YLuV2O8 (I-4m2) by LDA → effective mass of electrons 1.02 m₀
cubic AlAs by HSE06 → theoretical band-gap energy 2.1 eV [lab value: band gap = 2.2 eV (zinc blende, 300 K)]
TiTaCu2 (P4/mmm), on the lattice of TiTaRu2 by PBEsol → density of states within about 0.2 eV of the Fermi energy 1.093 states/eV per atom, Fermi velocity averaged over the Fermi surface 1.945 10⁵ m/s, spin polarization around the Fermi energy -3.31 %, largest atomic spin magnetic moment 0.231 μB, polarization-averaged intraband plasma energy 3.749 eV, in-plane Drude plasma frequency 3.892 eV
hcp Y (P6<sub>3</sub>/mmc, #194) by PET-OMAD-S (machine-learned potential) → volume per atom 31 Å3/atom [lab value: volume = 33.79 Å³/atom (diffraction)]
B1 ScN, +2.25% biaxial strain in the (001) plane, other dimensions held by PBEsol → avg. NN distance r<sub>NN</sub> 2.233 Å, shortest N–neighbor distance in the first coordination shell 2.233 Å, maximum first-shell N–neighbour separation r<sub>max</sub> 2.283 Å
perovskite KMgF<sub>3</sub> (Pm-3m, #221) by PBEsol → unit-cell edge length a 3.992 Å, density 3.144 g/cm^3, avg. NN distance r<sub>NN</sub> 2.161 Å [lab value: a = 3.973 Å (perovskite, pseudocubic one-formula cell), density = 3.15 g/cm³ (perovskite, single crystal, 293 K, bulk density)]
CaCu5-type LaCu5 (P6/mmm) by PBEsol → ρλ figure of merit for c-axis transport 6.816 10⁻¹⁶ Ω m²
LiZnP (F-43m) by r2SCAN → effective mass of electrons 0.32 m₀
Ga3N2Sb (I-4m2) by PET-OMAD-S (machine-learned potential) → ΔE<sub>f</sub> -0.2 eV/atom
B2 ScAg (Pm-3m), +1% uniaxial strain along [001] by r2SCAN → ρ<sub>ph</sub>(300 K) in the ab plane 19.23 μΩ·cm, phonon-limited electrical resistivity ρ<sub>c</sub> at 300 K 19.57 μΩ·cm, λ<sub>ep</sub> 0.380, mean free path of electrons at 300 K 5.345 nm
zinc-blende BP, -4.5% biaxial strain in the (111) plane by PBEsol+D3(BJ) → effective mass of electrons 0.34 m₀ [lab value: unstrained BP (zincblende, F-43m): electron mass = 0.67 m_e (300 K)]
bcc Ag by PBEsol → density 10.69 g/cm^3, avg. NN distance r<sub>NN</sub> 2.792 Å, unit-cell edge length a 3.224 Å, minimum Ag–neighbor distance d<sub>min</sub> 2.792 Å [lab value: Ag (cubic close-packed, Fm-3m): density = 10.5 g/cm³]
Cu1 Ni1 Ru1 (P3m1, #156) by PBEsol → direction-averaged resistivity scaling figure of merit (ρ<sub>0λ</sub>) 6.260 10⁻¹⁶ Ω m², in-plane ρλ product 5.385 10⁻¹⁶ Ω m², ρλ figure of merit for c-axis transport 9.271 10⁻¹⁶ Ω m², Poisson's ratio (Hill) 0.307, v<sub>L</sub> (polycrystal) 6.000 km s⁻¹, S-wave velocity of the polycrystalline material 3.167 km s⁻¹
NaNCO (R3m), +2% biaxial strain in the (0001) plane, other dimensions held by GLLB-SC → effective mass of electrons 0.68 m₀
alpha′-Ag3In (Pm-3m), -0.5% biaxial strain in the (001) plane by PBEsol → avg. NN distance r<sub>NN</sub> 2.913 Å, shortest In–neighbor distance in the first coordination shell 2.913 Å
Al2 C2 Hg1 (P-3m1, #164) by PBEsol → ΔE<sub>f</sub> 0.5 eV/atom
rutile GeO<sub>2</sub>, -1.2% biaxial strain in the (001) plane by PBEsol → unit-cell edge length a 4.377 Å, lattice parameter c 2.909 Å, density 6.235 g/cm^3, avg. NN distance r<sub>NN</sub> 1.888 Å, shortest Ge–neighbor distance in the first coordination shell 1.888 Å, maximum first-shell Ge–neighbour separation r<sub>max</sub> 1.892 Å [lab value: unstrained GeO2 (rutile, P42/mnm): a = 4.39, c = 2.86 Å; unstrained GeO2 (α, tetragonal, P42/mnm): density = 6.239 g/cm³ (293 K)]
hcp Ru (P6<sub>3</sub>/mmc, #194) by PBEsol → single-crystal elastic constant C13 192.9 GPa, single-crystal elastic constant C33 702.8 GPa, single-crystal elastic constant C44 206.1 GPa, Poisson's ratio (Hill) 0.245, v<sub>L</sub> (polycrystal) 7.099 km s⁻¹, S-wave velocity of the polycrystalline material 4.126 km s⁻¹ [lab value: C13 = 168.2 GPa (hcp, single crystal, 298 K), C33 = 624 GPa (hexagonal, single crystal, 298 K), C44 = 181 GPa, Poisson's ratio = 0.25 (hcp, 298 K, annealed), longitudinal speed of sound = 6530 m/s, transverse speed of sound = 3740 m/s, or 3.74 km/s (hcp)]
cubic BaF2 (Fm-3m) by PBEsol → theoretical band-gap energy 6.8 eV [lab value: band gap = 10.6 eV]
ScAgSn (F-43m) by PBEsol → theoretical band-gap energy 0.0 eV
Al1 Mo1 Ta1 W1 (F-43m, #216) by r2SCAN → single-crystal elastic constant C44 111.0 GPa, polarization-averaged intraband plasma energy 5.433 eV, direction-averaged resistivity scaling figure of merit (ρ<sub>0λ</sub>) 7.065 10⁻¹⁶ Ω m², Poisson's ratio (Hill) 0.416
ordered Ge<sub>0.25</sub>Si<sub>0.75</sub> (P3m1, #156), +0.8% biaxial strain in the (0001) plane by r2SCAN → effective mass of electrons 0.28 m₀
N4 Sc1 Zr3 (Pm-3m, #221) by PBE → ΔE<sub>f</sub> -1.8 eV/atom
ordered HgSe<sub>0.75</sub>S<sub>0.25</sub> (P-43m, #215) by PBEsol → volume per atom 28 Å3/atom